Calculated properties

- rutile germanium(IV) oxide, [100] axis strained uniaxially by -0.8%: DFT (PBE) cell volume per atom 10 Å³/atom; vs observed: unstrained GeO2 (P42/mnm): volume 9.22 Å³/atom (diffraction)
- Ti2Ag [I4/mmm]: DFT (PBEsol) calculated energy band gap 0.0 eV
- Ge1 O6 Pb1 Zn2 [R3]: DFT (PBE) cell volume per atom 11 Å³/atom
- CrTeO6 [P4/mbm]: PET-OMat-S (machine-learned potential) wavenumber of the lowest-lying optical phonon at the Brillouin zone centre (negative if imaginary) -248.1 1/cm
- Ge2 Hf1 O8 Sn1 [I-4]: DFT (PBE) E_form -2.0 eV atom⁻¹
- Mo2TaNbO8 [Cmm2], -3% biaxial strain in the (001) plane: DFT-LDA first-shell O bond distance (max.) 2.115 Å, ε⊥ (normal to the (001) plane) 4.133 %
- Cd1 Y1 [Pm-3m]: DFT (PBEsol) cell volume per atom 25 Å³/atom; vs observed: volume 25.72 Å³/atom (diffraction)
- LiTaO₃ (lithium metatantalate) [R-3c]: WC (remark: doubtful: it includes the strain energy of another functional's geometry) E_form -2.8 eV atom⁻¹; vs observed: LiTaO3 (hexagonal, R3c): formation enthalpy -1419.2 kJ/mol (298 K)
- titanium(IV) oxide-II [Pbcn], +1.6% uniaxial deformation along [001], cell otherwise fixed: HSE06 hybrid DFT calculated direct band gap 4.061 eV; vs observed: unstrained TiO2 (anatase, I41/amd): smallest direct gap 3.5 eV
- MoP2 [C2/m], -1.5% biaxial strain in the (001) plane: DFT (PBE) cell volume per atom 14 Å³/atom
- Co2 Mn1 Ni2 [R-3m]: PET-OMat-S (machine-learned potential) E_form 0.0 eV atom⁻¹
- In2 N4 Sc1 Y1 [Imma], Imma configuration, 62% heteroatomic pairs: DFT (PBEsol) (remark: doubtful: the gap is so narrow that the bands may be inverted) CBM effective mass 0.10 m_e